First-principles data

We ran PET-OMat-S (machine-learned potential) on Co4NiSi10 [I4/m] and found that its shear modulus (Hill average) is 62.32 GPa, its Young's modulus (Hill average) is 165.9 GPa, its elastic constant C11 is 235.3 GPa, its elastic constant C12 is 123.1 GPa, its elastic constant C13 is 132.3 GPa and its elastic constant C33 is 224.4 GPa.
When ScYO3 [R3c] (-0.75% axial strain in the [0001] direction) is calculated with DFT-PBEsol (remark: doubtful), the hole mass (harmonic mean over directions) is 1.560 m_e.
We ran SevenNet-0 (machine-learned potential) on Ba2H3NO6 [P-62m] ((0001) biaxial strain, ε = +1.2%) and found that its energy relative to the unstrained cell is 1.219 meV/atom and its mean in-plane stress, positive in tension is 1.151 GPa.
We ran DFT-PBEsol on GeSi2O6 [C2] ((001) biaxial strain, ε = +2.4%) and found that its volume is 13.5 Å³/atom.
We ran DFT-PBEsol on NaAlTe2 [I4/mcm] (-1.5% (001) biaxial strain, out-of-plane dimension fixed) and found that its mean electron mass is 0.28 m_e.
When CdTiNSb [P3m1] is calculated with PET-OMat-S (machine-learned potential), the lowest optical phonon at the zone centre (negative if imaginary) is 55.16 cm⁻¹.
When Ta3Nb2C5 [C2/m] (-1% uniaxial strain along [010]) is calculated with PET-OMAD-S (machine-learned potential), the volume is 10.9 Å³/atom.
When HfWN2 [P-6m2] (+2.4% axial strain in the [0001] direction) is calculated with DFT-PBEsol, the mean transverse strain is -0.469 %.
We ran DFT-PBEsol on NbWMo5 [Fmm2] (+0.8% uniaxial strain along [001]) and found that its volume is 15.7 Å³/atom.
We ran DFT-PBEsol on MoMn6Co [P-6m2] and found that its volume is 10.9 Å³/atom.
When GeSi3 [P3m1] is calculated with PET-MAD-S 1.6 (machine-learned potential), the energy of formation is 0.01 eV/atom.
We ran rSCAN on Cd2PI [P3m1] ((0001) biaxial strain, ε = -1.6%) and found that its theoretical smallest direct gap is 0.224 eV.
We ran HSE06@PBE on Ba2BiNbO6 [Amm2] and found that its theoretical smallest direct gap is 1.772 eV. In the lab, Ba2BiNbO6 (double perovskite, R-3) shows a smallest direct gap of 3.24 eV (film, UV-vis transmission and reflection).
When tetragonal BaTiO3 [P4mm] ((100) biaxial strain, ε = -0.75%) is calculated with DFT-PBEsol, the theoretical smallest direct gap is 2.113 eV. When unstrained BaTiO3 (tetragonal, P4mm) is measured, the smallest direct gap is 3.13 eV (single crystal, 298 K, from k^2 extrapolation, optical absorption edge).
When W2Se3S [R3m] is calculated with rev-vdW-DF2, the volume is 20.0 Å³/atom.
When wurtzite CdS [P63mc] is calculated with PET-MAD-S 1.6+D3(BJ) (machine-learned potential) (remark: without LO-TO splitting), the top optical phonon is 306 cm-1. Experiment gives CdS (F-43m) a highest zone-centre phonon of 246 cm⁻¹ (film, 4.1 nm, 100 K, in situ resonant Raman).
We ran HSE06@PBE on In2O3 [P-3m1] and found that its theoretical smallest direct gap is 2.162 eV. Experimentally, In2O3 (cubic bixbyite, Ia-3) has a band gap of 2.7 eV (single crystal, photoemission).
We ran SevenNet-l3i5 (machine-learned potential) on K4ZnP2 [R-3m] and found that its volume is 34.9 Å³/atom. Experimentally, K4ZnP2 (R-3m) has a volume of 34.53 Å³/atom (diffraction).
We ran PBE+U on GdNi8Si3 [C2/c] and found that its energy of formation is -0.56 eV/atom.
We ran DFT (r2SCAN) on Fe2SbTe [P-6m2] and found that its net moment is 0.87 μB/atom.
When SnC3O8 [P3m1] is calculated with DFT-PBE, the mean electron mass is 0.95 m_e.
When SnC [R-3m] is calculated with DFT (LDA), the volume is 15.9 Å³/atom.
We ran MACE-MPA-0 (machine-learned potential) on SnSi4Ge5 [R3m] ((0001) biaxial strain, ε = +1%) and found that its energy relative to the unstrained cell is 1.891 meV/atom and its mean in-plane stress, positive in tension is 1.291 GPa.
When Ti2SiGe [C2/m] is calculated with r2SCAN+rVV10, the density of states within about 0.2 eV of the Fermi level is 0.484 states/eV per atom.
When HfVS4 [P-6m2] (ferromagnetic (10-10) planes stacked antiferromagnetically) is calculated with PBE+D3(BJ), the density is 5.271 g/cm³ and the mean distance to the nearest neighbour is 2.450 Å.
When MnFeF4 [Cmmm] is calculated with DFT-PBEsol, the largest spin moment on one atom is 4.493 μB.
We ran DFT-PBEsol on FeCu [R-3m] and found that its density of states within about 0.2 eV of the Fermi level is 0.883 states/eV per atom, its mean Fermi velocity is 3.690 10⁵ m/s, its spin polarisation near the Fermi level is -39.57 % and its largest spin moment on one atom is 2.264 μB. Experiment gives Fe0.5Cu0.5 (alloy, Fm-3m) an ordered moment of 2.35 μB (for Fe, low-temperature saturation magnetization).
We ran PBE+D3(BJ) on W3MoS8 [P-6m2] ([0001] axis strained by +2.4%, remaining dimensions unchanged) and found that its lowest optical phonon at the zone centre (negative if imaginary) is 17.19 cm⁻¹ and its mean electronic relative permittivity is 11.46.
When HfZrTiN3 [P3m1] is calculated with LAK (remark: doubtful: it includes the strain energy of another functional's geometry), the energy of formation is -1.78 eV/atom.
When Sr2HfSiO6 [Fm-3m] is calculated with MACE-MPA-0 (machine-learned potential), the bulk modulus is 187 GPa.
When PdCuAuSn [F-43m] (5 GPa) is calculated with MACE-MPA-0 (machine-learned potential), the volume is 16.2 Å³/atom.
When Ni6BSi2 [P-62m] is calculated with DFT (LDA), the theoretical band gap is 0.00 eV.